[GGA-PBEsol] orthorhombic Na₃AsS₄ (sodium thioarsenate) (space group Pmn2₁): volume = 27 Å³/atom
[rev-vdW-DF2] monoclinic GaAl₃In₂Zn₂Sr₂ (space group C2): volume = 23 Å³/atom
[HSE] tetragonal La₂PSb (space group P4/mmm): volume = 31 Å³/atom
[rev-vdW-DF2] trigonal Hg₂PbSrO₂S₂ (space group P3m1): volume = 23 Å³/atom
[MACE-MPA-0 (machine-learned potential)] trigonal vanadium tungsten nitride (VWN) (space group P31m): volume = 12 Å³/atom
[GGA-PBEsol] beta-Ga2Se3 (space group Cc), +3% biaxial strain in the (010) plane: volume = 25 Å³/atom; vs lab value: unstrained Ga2Se3 (Cc): volume 24.56 Å³/atom (diffraction)
[rMS-RPBEl] InAl2NAs2 (space group P3m1): volume = 21 Å³/atom
[HSE] trigonal Pt₂Al₃ intermetallic (space group P3̄m1): volume = 16 Å³/atom
[optB88-vdW] tetragonal IrRhPt₁₀ intermetallic (space group I4/mmm): volume = 16 Å³/atom
[HISS] monoclinic barium strontium zinc oxide (BaSr₂Zn₃O₆) (space group C2): volume = 16 Å³/atom
[HSE] YInO3 (space group P63/mmc): volume = 14 Å³/atom; vs lab value: YInO3 (P63cm): volume 13.86 Å³/atom (diffraction)
[r2SCAN+SOC] monoclinic Cd₃BeSeTe₃ (space group Cm): volume = 30 Å³/atom
[r²SCAN] tetragonal BiSbO₄ (bismuth antimonate) (space group I4₁/a): volume = 14 Å³/atom; vs lab value: BiSbO4 (C2/c): volume 12.86 Å³/atom (293 K, diffraction)
[r2SCAN+rVV10] tetragonal cobalt hafnium silicide (Co₂HfSi₂) (space group I4/mmm), (100) plane strained biaxially by -0.75%: volume = 13 Å³/atom
[HSE] hexagonal titanium gold arsenide (Ti₆AuAs₂) (space group P6̄2m): volume = 16 Å³/atom
[PET-MAD-S 1.6 (machine-learned potential)] orthorhombic In₃P₂As (space group Imm2): volume = 27 Å³/atom
[SevenNet-l3i5 (machine-learned potential)] cubic ScZrIr₂ intermetallic (space group Fm3̄m): volume = 18 Å³/atom
[HSE] monoclinic Co₄Ca₄BCSi₂ (space group C2/m): volume = 17 Å³/atom
[LDA] rhombohedral cadmium mercury zinc selenide (Cd₂Hg₂ZnSe₅) (space group R3m), (101̄0) plane strained biaxially by +2.4%: volume = 27 Å³/atom
[PET-MAD-S 1.6 (machine-learned potential)] tetragonal LaAg₄In₂ intermetallic (space group I4/mmm): volume = 21 Å³/atom
[r²SCAN] tetragonal PtNi₂Co₃ intermetallic (space group P4/mmm): volume = 12 Å³/atom
[PET-OMat-S+D3(BJ) (machine-learned potential)] rhombohedral cesium sodium mercury arsenide (Cs₂Na₂HgAs₂) (space group R3̄m): volume = 37 Å³/atom
[PBEsol+D3(BJ)] trigonal Be₅MgS₂Te₄ (space group P3m1), ε_[0001] = -3%, uniaxial: volume = 20 Å³/atom
[HISS] rhombohedral YRbSTe (space group R3m): volume = 32 Å³/atom